First-principles data

## LiTiF4 (I41/a)
r2SCAN+U results
max. atomic moment: 0.77 μB
magnetization: 0.20 T
FM stabilisation energy against the most favourable competing order: 1 meV per magnetic atom

## HgBF4 (C2/m)
HSE06 results
theoretical bandgap energy: 3.85 eV

## VCl4 (P2/m)
r2SCAN+rVV10 results
max. atomic moment: 0.96 μB
magnetization: 0.00 T
FM stabilisation energy against the most favourable competing order: -2 meV per magnetic atom

## Mg2ScRuO6 (P1)
r²SCAN results
max. atomic moment: 1.59 μB
magnetization: 0.00 T
FM stabilisation energy against the most favourable competing order: -20 meV per magnetic atom

## LuSbF6 (Cm)
PBE0 results
atomic volume: 13.0 Å3/atom

## HgIn2SeS3 (P1)
r2SCAN+rVV10 results
ΔEf: -0.59 eV per atom

## Mg2In2Se5 (P1)
r2SCAN+rVV10 results
ΔEf: -1.00 eV per atom

## Cs2MoF6 (P-3m1)
PBE results
net magnetic moment μ: 0.22 μB/atom

## Sr2BC2N2(CN) (P-1)
r²SCAN results
atomic volume: 16.5 Å3/atom

## Cd2TeSe (I-42d)
HSE06 results
theoretical direct gap Eg^dir: 1.41 eV

## SrSnN2 (I-4m2)
r²SCAN results
ΔEf: -0.31 eV per atom

## CsSbSe2 (P21/c), gap: HSE06, wavelength: 589, thickness: 500
r2SCAN+rVV10 with independent particles and HSE06's gap, at 589 nm results
sub-direct-gap refractive index n(589 nm): 3.06
optical birefringence at λ = 589 nm (provided ħω is below the direct bandgap): 0.824

## K2Ag3Mn3Te6 (Imm2)
r2SCAN+rVV10 results
calculated density: 5.14 g/cc
decomposition energy (negative if stable): 43 meV/atom
energy of cohesion: 3.18 eV per atom
density of states at the Fermi level: 0.22 per eV per atom

## h-BN (P63/mmc)
r2SCAN+rVV10 results
atomic volume: 8.8 Å3/atom
measured: volume 9.04 Å³/atom (diffraction)

## WOsB2 (Pmc21)
r²SCAN results
ΔEf: -0.07 eV per atom

## Ba2NiIrO6 (Fm-3m)
r2SCAN+U results
calculated density: 7.90 g/cc
decomposition energy (negative if stable): -27 meV/atom

## Mn2Sc7S10 (C2/m)
r2SCAN+rVV10 results
average voltage vs. Li down to 0.05 V: 0.38 V
Li storage capacity down to 0.05 V: 719 mAh/g
volumetric change when discharged against lithium to a 0.05 V cut-off: 89 %

## BaGe2 (P42/mmc)
r²SCAN results
calculated density: 5.51 g/cc
energy of cohesion: 3.82 eV per atom
density of states at the Fermi level: 0.326 per eV per atom
measured: BaGe2 (orthorhombic BaSi2 type, Pnma): density 5.14 g/cm³

## HgCdSe2 (P3221)
r2SCAN+rVV10 results
calculated density: 7.64 g/cc
decomposition energy (negative if stable): 26 meV/atom
energy of cohesion: 2.33 eV per atom

## Li2CoCl4 (Cmmm)
r²SCAN results
calculated density: 2.68 g/cc
decomposition energy (negative if stable): 3 meV/atom
energy of cohesion: 3.49 eV per atom

## Ta3SiN (Cmcm)
r²SCAN results
calculated density: 14.00 g/cc
decomposition energy (negative if stable): 84 meV/atom
energy of cohesion: 7.51 eV per atom
density of states at the Fermi level: 0.33 per eV per atom

## FeMo2O4 (Cmcm)
r2SCAN+U results
max. atomic moment: 3.43 μB
magnetization: 0.00 T
FM stabilisation energy against the most favourable competing order: -179 meV per magnetic atom

## TaW4S (P4/nmm)
r2SCAN+rVV10 results
calculated density: 16.20 g/cc
decomposition energy (negative if stable): 124 meV/atom
energy of cohesion: 7.75 eV per atom
density of states at the Fermi level: 0.44 per eV per atom

## Rb5Te2Br (R3m)
r²SCAN results
net magnetic moment μ: 0.00 μB/atom

## PrAuGe (P63mc)
PBE results
remark: 4f moments left out
net magnetic moment μ: 0.00 μB/atom

## Ta3Ir3Ge2C (P63/mcm)
r²SCAN results
atomic volume: 14.5 Å3/atom

## TiTaS4 (P312)
r2SCAN+rVV10 results
net magnetic moment μ: 0.00 μB/atom

## Fe2Mo3O8 (P63mc)
a study of an altermagnet's splitting in HSE06 (with r2SCAN+U's k-mesh correction) results
remark: from a coarse k-mesh
average altermagnetic spin splitting (HSE06): 0.002 eV

## GdIn3O6 (P-3m1)
r²SCAN results
calculated density: 7.11 g/cc
decomposition energy (negative if stable): 70 meV/atom
energy of cohesion: 5.08 eV per atom

## Cs2MnCl5 (P4/mmm), double counting: following, kelvin: 600
PBEsol+DMFT at 600 K results
proportion of states on the magnetic ions at that gap's poorer edge: 41 %

## Ba3Sr2F10 (R-3m)
r²SCAN results
ΔEf: -4.19 eV per atom

## Ni3AlB (Pm-3m)
r²SCAN results
atomic volume: 10.7 Å3/atom